compound & symmetry & method & result & expt. \\
\hline
MoTe$_2$ & R3m, #160 & G0W0@r2SCAN & onset energy of fast electron-initiated impact ionization (G0W0) 3.04 eV; calculated G₀W₀ bandgap E$_g$ entering the impact ionisation rates 0.84 eV; hole energy at the onset of rapid impact ionization from G₀W₀ 3.0 eV; electron lifetime τ(E$_c$ + 15 eV) from G_0W_0 0.54 fs & MoTe2 (2H, P63/mmc): band gap 1.0 eV \\
Li2B2S5 & Cmcm & HSE06, without spin-orbit coupling & calculated bandgap of the photodiode absorber 3.47 eV & - \\
Ba$_2$S$_3$Zn & Pnma, #62 & r²SCAN & net magnetization 0.00 μB per atom & - \\
Hf$_6$NiSb$_2$ & P$\bar{6}$2m, #189 & a learned potential, harmonic, on a structure that the potential relaxed and DFT didn't & frequency of the softest zone-centre optic mode with a machine-learning interatomic potential (negative when imaginary) 89 cm⁻¹; highest Γ-point phonon frequency without LO-TO splitting (machine-learning potential) 223 cm⁻¹; lowest phonon frequency at cell-doubling wavevectors from a machine-learning potential (negative if imaginary) 59 cm⁻¹; wavenumber of the largest imaginary mode from a machine-learned force field (written as negative, 0 if absent) 0 cm⁻¹; upper limit of the phonon spectrum predicted by an ML potential 240 cm⁻¹; ⟨ω$_{ph}$⟩ (ML potential) 131 cm⁻¹ & - \\
CaLaSn2 & Amm2 & r²SCAN & bulk modulus 51 GPa & - \\
Hg8In & I4/mmm & r²SCAN & second-largest principal plasma energy ħω_p as a fraction of the largest 0.98; integrated solar absorptance A$_{sol}$ of an optically flat surface 31 %; LSPR quality factor −ε′/ε″ (λ = 1550 nm) 4.55; reflectance at 1550 nm 95 %; reflectance difference between polarizations at 1550 nm 1 points & - \\
HfN$_2$Zn(11$\bar{2}$0) surface & P3m1, #156 & r²SCAN & specific surface energy 1.72 J/m2 & - \\
PbCo2(HPO3)3 & R3m & r2SCAN+U & E$_f$ -1.71 eV/atom & - \\